Calculations on AlIn<sub>2</sub>Sc (P4/mmm) with DFT-HSE06 yield a lowest zone-center optical phonon frequency (negative if imaginary) of 90.40 1/cm.

With DFT-PBEsol, we obtain for HfV<sub>4</sub> (C2/m) (cell parameters taken from HfNb<sub>4</sub>) a D(E) averaged from about 0.2 eV below to about 0.2 eV above E<sub>F</sub> of 1.848 states/eV per atom.

With MN12-SX, we obtain for rock-salt PbSe (Fm-3m) (+3.6% shear strain between [001] and [110]) a calculated smallest direct gap of 1.110 eV. In the lab, unstrained PbSe (rocksalt, Fm-3m) shows a smallest direct gap of 0.29 eV (300 K, direct).

With DFT-PBEsol, we obtain for hawleyite (cadmium monosulfide) (under uniaxial strain of +2% in the [001] direction) an average volume per atom of 24.8 Å3/atom. Experimentally, unstrained CdS (F-43m) has a volume of 24.81 Å³/atom (diffraction).

Calculations on MgO<sub>2</sub>Zn (C2/c) with DFT-PBEsol (remark: without LO-TO splitting) yield a highest phonon wavenumber at q = 0 (without LO–TO splitting) of 685 1/cm.

With DFT (LDA), we obtain for H<sub>4</sub>PdSr (Immm) an average volume per atom of 11.4 Å3/atom.

With DFT (LDA), we obtain for Mo<sub>2</sub>TaTi (Fm-3m) a B<sub>0</sub> of 225 GPa.

Calculations on AuTa (P4/mmm) (cell parameters taken from TaPt) with rMS-RPBEl yield a D(E) averaged from about 0.2 eV below to about 0.2 eV above E<sub>F</sub> of 0.655 states/eV per atom and a mean magnitude of the group velocity on the Fermi surface of 6.523 10⁵ m/s.

With HSE06+D3(BJ), we obtain for NbS<sub>3</sub>TeV (P3m1) a calculated E<sub>gap</sub> of 0.00 eV.

With DFT-r2SCAN, we obtain for Sc3InN4 (I4/mmm) an average volume per atom of 11.8 Å3/atom.

With DFT-r2SCAN, we obtain for AgGaPdPt (I4/mmm) an average volume per atom of 15.3 Å3/atom.

Calculations on CsLa<sub>2</sub>O<sub>4</sub>Rb (P-6m2) (+3% isotropic strain within the (0001) plane) with revM11 yield a calculated E<sub>gap</sub> of 9.51 eV.

Calculations on Ge<sub>2</sub>Se (P2<sub>1</sub>/m) with rVV10 yield a calculated E<sub>gap</sub> of 0.00 eV.

Calculations on AgNSr<sub>6</sub> (C2/m) with PET-MAD-S 1.6 (machine-learned potential) yield a modulus of rigidity (Hill average) of 9.14 GPa, a Hill-averaged Young's modulus of 23.21 GPa, a Poisson's ratio ν<sub>H</sub> in the Hill approximation of 0.270, a speed of sound (longitudinal, polycrystalline) of 2.941 km s⁻¹, a transverse elastic wave velocity in the polycrystal of 1.652 km s⁻¹ and an elastic-constant Debye temperature T<sub>D</sub> of 159.9 K.

With vdW-DF3-opt1, we obtain for As<sub>2</sub>CsMg<sub>4</sub>P (P4/mmm) (remark: without LO-TO splitting) a highest phonon wavenumber at q = 0 (without LO–TO splitting) of 319 1/cm.

Calculations on CeRbS<sub>2</sub> (R-3m) (under uniaxial strain of +2.4% in the [1-100] direction) with B1WC yield a magnetization M of 0.25 μB per atom.